Simulation summary

Formula; Space group; Case; Method; Mean atomic volume [A^3/atom]; experimental value
rutile germania; -; at 9 GPa; rigid-ion Morse (force field); 9.1; GeO2 (P42/mnm) at ambient pressure: volume 9.26 Å³/atom (diffraction)
half-Heusler LuPtBi; F-43m; -; DFT-PBEsol; 23.6; -
orthorhombic Nb2WCrN4; No. 38; -2% (001) biaxial strain; PET-OMat-S (machine-learned potential); 10.0; -
trigonal In7AlP3Sb5; No. 156; +2.4% (0001) biaxial strain; DFT-PBEsol; 31.1; -
monoclinic Pt2Ni2GeSi3; No. 6; -; DFT-PBE; 14.2; -
rhombohedral Ag3Au3Sb2; No. 160; at 4 GPa; PET-OMat-S (machine-learned potential); 19.2; -
LaYO3; P3m1; +1% uniaxial strain along [11-20]; DFT-PBEsol; 14.6; -
wurtzite SiGe; P63mc; -; optB88-vdW; 22.2; -